Compound & Symmetry & Case & Method & Average volume per atom [Å³/atom] & observed \\
\hline
LuSb₂O₄Cl & P42₁2, tetragonal & treated as non-magnetic & DFT (r2SCAN) & 16.3 & - \\
Mn₃Al₅ & I4/mmm, tetragonal & - & DFT (r2SCAN) & 14.1 & - \\
Rb₂BeO₂ & P2₁/c, monoclinic & - & DFT (r2SCAN) & 18.1 & - \\
Tm₃Cu₄Si₄ & Immm, orthorhombic & treated as non-magnetic & DFT (r2SCAN) & 16.7 & - \\
K₂Zn₂BeO₄ & P1̄, triclinic & - & DFT (r2SCAN) & 12.8 & - \\
LuOsGa₃ & Pm3̄m, cubic & - & DFT (r2SCAN) & 16.9 & - \\
antifluorite magnesium stannide & Fm3̄m, cubic & - & DFT (r2SCAN) & 25.7 & volume = 25.73 Å³/atom (diffraction) \\
Cs2CuHS2 & C2/m & - & r2SCAN+rVV10 & 31.1 & - \\
LiRuSn₂ & Fm3̄m, cubic & - & DFT (r2SCAN) & 17.2 & - \\
Pd₉B & P3̄1m, trigonal & - & DFT (PBEsol) & 13.9 & - \\
PrOS & Cmce, orthorhombic & - & hybrid DFT (HSE06) & 18.9 & - \\
Rb₂Ba₅Au₁₀Sn₂ & R3̄m, rhombohedral & treated as non-magnetic & DFT (PBE) & 33.9 & - \\
Rh₃Pb₂S₂ & R3̄m, rhombohedral & - & DFT (PBE) & 19.6 & - \\
HfTi & P6̄m2, hexagonal & - & r2SCAN+rVV10 & 19.8 & - \\
beta-Sn & I41/amd & - & DFT (r2SCAN) & 27.6 & volume = 27.05 Å³/atom (diffraction) \\
CaTiBr₆ & P312, trigonal & - & rev-vdW-DF2 & 31.1 & - \\